Crystal & Space group & System & Functional & Remark & Ionisation energy [eV] & experiment \\
\hline
Ga2TeSe & R3m & sheet, 1 layer & rSCAN & doubtful & 5.43 & - \\
ordered Cd₀.₈Hg₀.₂Te & I4̄ & (100) surface, 15.4 Å thin film & DFT (PBEsol) & - & 5.13 & - \\
ordered MgSe₀.₄Te₀.₆ & C2/m & (100) surface, 4.6 Å thin film & rSCAN & - & 5.63 & - \\
α-LiFeO2-type lithium indium oxide & - & (110) surface, 4.6 Å thin film & DFT (PBEsol) & - & 5.03 & - \\
W2Mo2Se6TeS & - & sheet & DFT (PBEsol) & doubtful & 5.25 & - \\
TiSnS₄ & Imma & (110) surface, 5.1 Å thin film & r2SCAN meta-GGA & - & 6.30 & - \\
indium oxide & - & (0001)-oriented film, approx. thickness 10 Å, Sc instead of the outermost In & DFT (PBE) & - & 6.45 & - \\
lanthanum silver oxysulfide & P4/nmm & (100) surface, 8.1 Å thin film & DFT (PBE) & - & 4.02 & - \\
TiSiO4 & C2/m & (100) surface, 4.4 Å film & DFT (PBEsol) & - & 5.98 & - \\
SnGe₂SeTe₂ & P3m1 & (112̄0) surface, 6.3 Å thin film & rSCAN & - & 4.77 & - \\
bismuth telluride & R3̄m & 2D slab, 1 layer thick & PBE+D3(BJ) & - & 5.37 & Bi2Te3 (R-3m): ionisation energy 5.3 eV (photoemission threshold) \\
Al5PAs4 & I-4 & (100) surface, 8.9 Å film & HSE06@PBE & - & 4.94 & - \\
gallium phosphide & - & (110) surface, 11.5 Å thin film & r2SCAN meta-GGA & - & 5.55 & ionisation energy 6.01 eV ((110) face) \\
ordered Al₀.₅Ga₀.₅N & P4̄m2 & (100) surface, 14.1 Å thin film & r2SCAN meta-GGA & - & 5.83 & - \\
Al4P3As & Cm & (010) surface, 9.8 Å film & PBE+D3(BJ) & - & 5.61 & - \\
ordered In₀.₅Ga₀.₅As₀.₅P₀.₅ & P3m1 & (112̄0) surface, 8.3 Å thin film & PBE0@PBE & - & 5.98 & - \\
Bi₂OS₂ & P4/nmm & 2D slab, 1 layer thick & DFT-LDA & - & 5.27 & - \\
tetragonal silver gallium sulfide & - & (110) surface, 6.0 Å thin film & DFT (PBEsol) & - & 6.02 & - \\
rock-salt CaS & Fm-3m & (001) surface, 11.3 Å film & DFT (PBE) & - & 4.88 & - \\
alpha-hafnium nitride chloride & - & 2D slab, 1 layer thick & DFT-LDA & - & 6.41 & - \\
ordered InP₀.₅Sb₀.₅ & R3m & (112̄0) surface, 8.9 Å thin film & DFT (PBE) & - & 4.84 & - \\
rock-salt SnTe & Fm-3m & (001) surface, 12.6 Å film & r2SCAN meta-GGA & doubtful: the k-points may have missed a band edge, or a crossing of bands & 4.24 & - \\
MoSeTe & P63mc & sheet, 3 layers & optB86b-vdW & doubtful & 5.62 & - \\
zinc-blende gallium bismuthide & - & (110) surface, 9.0 Å thin film & vdW-DF-cx & - & 3.93 & - \\
cubic boron nitride & - & (110) surface, 7.6 Å thin film & r2SCAN meta-GGA & - & 6.81 & - \\
Cd₃SeTe₂ & Imm2 & (100) surface, 6.8 Å thin film & DFT (PBEsol) & - & 5.36 & - \\
Li2SiO3 & Cmc21 & (110) surface, 9.2 Å film & HSE06@PBE & - & 8.16 & - \\
ordered Sc₀.₆Ga₀.₄N & I4/mmm & (110) surface, 4.4 Å thin film & DFT-LDA & - & 4.21 & - \\
lonsdaleite (carbon) & - & (101̄0) surface, 4.3 Å slab, dangling bonds saturated with H & PBE+D3(BJ) & - & 3.56 & - \\
Mo2Se2STe & - & sheet & DFT (PBE) & doubtful & 4.95 & - \\
HfGeO4 & I41/a & (001) surface, 10.4 Å film & DFT (PBEsol) & - & 7.59 & - \\
ordered In₀.₅Ga₀.₅As & P3m1 & (112̄0) surface, 4.2 Å thin film & PBE+D3(BJ) & - & 5.29 & - \\